Simulation summary

| formula | symmetry | case | experiment | theory | remark | result |
|---|---|---|---|---|---|---|
| zinc-blende AlN | - | -0.8% biaxial strain in the (110) plane | unstrained AlN (wurtzite, P63mc): refractive index = 2.1 (at 555 nm, 300 K); unstrained AlN (zinc blende, F-43m): electronic permittivity = 4.2 | PBE | - | softest optical mode frequency at q = 0 (negative if unstable) 644.6 cm⁻¹; one-third of the trace of the high-frequency dielectric tensor 4.595; mean long-wavelength refractive index 2.144 |
| cubic GaSb | - | -4.5% biaxial strain in the (111) plane | - | PBE+D4 | - | strain energy 48.36 meV/atom; average in-plane stress (σxx + σyy)/2 (tensile > 0) -6.332 GPa |
| anatase TiO₂ | - | +2.4% biaxial strain in the (001) plane, other dimensions held | unstrained TiO2 (anatase, I41/amd): band gap = 3.2 eV | GW (G0W0 from PBEsol) | - | calculated Eg 3.42 eV |
| CuS | P42/mmc | +1% biaxial strain in the (001) plane | - | PBEsol | - | electronic density of states near the Fermi level (within about 0.2 eV) 0.381 states/eV per atom; average electron speed at the Fermi level 6.408 10⁵ m/s; strain energy 0.581 meV/atom |
| InGa2SbBi2 | P3m1 | - | - | PET-OMAD-S (machine-learned potential) | - | K0 40 GPa |
| titanium chromium silicide TiCr₂Si₆ | C222 | - | - | LDA | - | calculated Eg 0.00 eV |
| zinc mercury selenide Zn₅HgSe₆ | P3m1 | - | - | LDA | - | atomic volume 22.4 Å^3/atom |
| magnesiochromite (MgCr₂O₄) | - | - | volume = 10.33 Å³/atom (diffraction) | PBEsol | not the ground state | atomic volume 10.3 Å^3/atom |
| InGaPAs | P3m1 | -1% uniaxial strain along [0001] | - | PET-OMat-S (machine-learned potential) | - | atomic volume 25.0 Å^3/atom |
| hafnium tantalum niobium carbide HfTa₂NbC₄ | I4/mmm | - | - | PET-MAD-S 1.6 (machine-learned potential) | - | softest optical mode frequency at q = 0 (negative if unstable) 108.5 cm⁻¹ |
| TaPd₃ intermetallic | Pm3̄m | - | - | r2SCAN | - | electronic density of states near the Fermi level (within about 0.2 eV) 1.579 states/eV per atom; average electron speed at the Fermi level 2.141 10⁵ m/s |
| nickel cobalt boride NiCoB | Fmmm | - | - | PET-OMat-S (machine-learned potential) | - | atomic volume 8.6 Å^3/atom |
| lanthanum manganese gold silicide La₂Mn₃AuSi₄ | P4̄m2 | - | - | LDA | - | spin polarisation of the electronic states near the Fermi level -18.34 %; largest local spin magnetic moment μ_spin 2.412 Bohr magnetons |
| tin sulfide SnS₂ | - | two-dimensional crystal | - | r²SCAN+D3(BJ) | - | softest optical mode frequency at q = 0 (negative if unstable) 200.1 cm⁻¹ |
| MgZn₃S₂Se₂ | P3m1 | - | - | PBEsol | - | atomic volume 21.6 Å^3/atom |
| Mg₅ZnS₅Se | P2 | - | - | HSE06 | - | calculated lowest direct bandgap 4.107 eV |
| SrCl2 | P42/mnm | on the lattice of CaCl2 | - | PBE | without LO-TO splitting | highest phonon wavenumber at q = 0 (without LO–TO splitting) 287 cm⁻¹ |
| γ-TiH | P4₂/mmc | at 7.5 GPa | - | LDA | - | volumetric strain -4.708 % |
| K2NiO2 | I4/mmm | -3.6% biaxial strain in the (001) plane | - | TASK | - | total magnetic moment per atom 0.40 μB per atom |
| CdSn2O3 | P4/nmm | - | - | rev-vdW-DF2 | - | ΔHf -1.17 eV/atom |
| calcium tin oxide CaSnO₃ | R3̄ | +0.5% uniaxial strain along [0001] | unstrained CaSnO3 (R-3): volume = 13.29 Å³/atom (diffraction) | rigid-ion Morse (force field) | - | atomic volume 13.4 Å^3/atom |
| ordered Hg₀.₅Zn₀.₅S | P3m1 | - | - | PBEsol+U | - | atomic volume 22.3 Å^3/atom |
| wolframite-type InVO₄ | P2/c | - | - | PET-MAD-S 1.6 (machine-learned potential) | - | ΔE relative to C2/m 26.87 meV/atom |
| manganese palladium nickel germanide MnPdNiGe | F4̄3m | - | - | PBE | - | atomic volume 13.8 Å^3/atom |